According to PBEsol, VRuPt2 (space group P4/mmm, no. 123) has a DOS within ~0.2 eV of E_F of 0.937 states/eV per atom, an average Fermi velocity of 3.388 10⁵ m/s, a degree of spin polarisation around E_F of 30.09 %, a Voigt–Reuss–Hill shear modulus of 170.6 GPa, a Hill-averaged Young's modulus of 429.5 GPa and a C11 of 465.4 GPa. According to PBEsol, ScIn6GaN8 (space group P3m1) has a min. optical phonon freq. at Γ (imag. as negative) of 37.56 cm-1, a Tr(κ_L)/3 at 300 K of 43.65 W/m-K, a κ_lat ⊥ c at 300 K of 53.32 W/m-K, a lattice contribution to the c-axis thermal conductivity at 300 K of 24.31 W/m-K and a mean phonon thermal conductivity κ_ph at 300 K, excluding phonon-isotope scattering of 44.10 W/m-K. At the DD-RSH-CAM level, zinc-blende MgTe shows a calculated E_g of 3.6 eV. In the lab, it shows a band gap of 3.6 eV. According to PBEsol, B-type Y2O3 (shear strain of +3.38% between the [100] and [010] directions) has a strain energy of 4.651 meV/atom and a τ_shear of 3.269 GPa. According to rVV10, NbF4 (space group I4/mmm, no. 139) (+2% [100] uniaxial strain, lateral dimensions fixed) has a min. optical phonon freq. at Γ (imag. as negative) of 71.17 cm-1. According to mBEEF, TiNi2P2 (space group P-3m1, no. 164) has a formation enthalpy of -0.8 eV atom⁻¹. At the vdW-DF-cx level, MoRu2IrAl2 (space group I4mm) shows a DOS within ~0.4 eV of E_F of 0.484 states/eV per atom. According to HSE06, Sn2ZnO2Cl2 (space group C2/m, no. 12) has a calculated direct band gap of 3.355 eV.